DFT results

r2SCAN meta-GGA run on La3CBr6 (space group P-1) finished: net magnetic moment μ = 0.00 μ_B/atom
rev-vdW-DF2 run on Li2MgF4 (space group R-3m) finished: volume = 10.3 Å3/atom
r2SCAN meta-GGA run on TiFeRuSi (space group No. 129) finished: crystallographic density Dx = 7.86 g cm⁻³, energy above the lowest-energy combination of other phases = 29 meV atom⁻¹, E_coh per atom = 5.80 eV atom⁻¹
r²SCAN+D4, from the optical spectrum run on Y₅N₃F₄ (space group No. 166) finished: intraband plasma frequency = 3.88 eV
r2SCAN meta-GGA run on Y₂BiSe₄ (space group No. 74) finished: volume = 29.1 Å3/atom
HSE06, intrinsic part, bands filled at 300 K run on PoTe2 (space group P-3m1) finished: intrinsic spin Hall conductivity calculated with HSE06 = 190 ħ/e S/cm, HSE06 spin Hall conductivity with spin polarization parallel to the spin current = 121 ħ/e S/cm
the Boltzmann equation for a metal (on r²SCAN's electron-phonon coupling, with PBEsol's spin-orbit correction) run on ordered Hf₀.₅Ti₀.₅B₂ (space group No. 191), spin-orbit: if heavy finished: phonon-limited electrical resistivity at 300 K (r2SCAN, including any spin-orbit correction) = 6.28 uOhm cm, phonon-limited resistivity at 300 K along the most conductive direction (r2SCAN, with any spin-orbit correction) = 5.65 uOhm cm, ρ_max/ρ_min over directions (r2SCAN, SOC-corrected where applicable) = 1.44, electron MFP at 300 K (r²SCAN, incl. SOC correction if any) = 39.1 nm, Drude relaxation time at 300 K = 47.2 fs, line resistivity at 8 nm linewidth and 300 K (square cross-section, r2SCAN with any spin-orbit coupling correction) = 26.9 uOhm cm
HSE06+D3 run on YInO₃ (yttrium indium oxide) (space group No. 148) finished: calculated energy gap = 4.79 eV [experiment: YInO3 (P63cm): band gap = 3.8 eV (powder, diffuse reflectance edge)]
a photodiode's simulation (drift-diffusion, with HSE06's gap and AMSET on r²SCAN's bands) run on ordered Mg₀.₅Zn₀.₅GeAs₂ (space group No. 82), wavelength: 670, thickness: 2500, diameter: 30, bias: 5, gap: HSE06, bands: semilocal finished: photodetector bandwidth = 34.05 GHz, quantum efficiency under 670 nm illumination = 100 %, bandwidth-efficiency product = 34.05 GHz, photodiode saturation current density = 3490.6 A/cm²
GGA-PBEsol run on Sc₂Hg₂O (space group No. 227), element: Sc finished: Vzz(Sc) = -11.41 10²¹ V/m², scandium quadrupole asymmetry parameter = 0.00, nuclear quadrupole coupling constant of ⁴⁵Sc = 60.72 MHz, highest ⁴⁵Sc NQR frequency = 13.01 MHz
r2SCAN meta-GGA run on LaGaC₃ (space group No. 191) finished: crystallographic density Dx = 5.44 g cm⁻³, energy above the lowest-energy combination of other phases = -19 meV atom⁻¹, E_coh per atom = 6.30 eV atom⁻¹, Fermi-level density of states = 0.18 per eV per atom
r²SCAN+rVV10 run on ordered Hg₀.₅Cd₀.₂₅Zn₀.₂₅Se (space group No. 121) finished: ΔEf = -0.50 eV atom⁻¹
DD-r²SCANH with spin-orbit coupling run on ordered Mg₀.₅Cd₀.₅SiAsP (space group No. 1) finished: calculated energy gap = 2.08 eV
r2SCAN meta-GGA run on YMg₃Rh(1 0 1̄) slab (space group No. 11) finished: WF = 3.32 eV
r2SCAN meta-GGA run on Gd₅Zn₂As₃O₅(011̄2) slab (space group No. 156) (remark: may be polar) finished: E_surf = 0.87 J/m2
r2SCAN meta-GGA run on ordered Rb₀.₂₅K₀.₇₅HgSbTe₂.₅Se₀.₅ (space group No. 1) finished: calculated Eg (direct) = 1.43 eV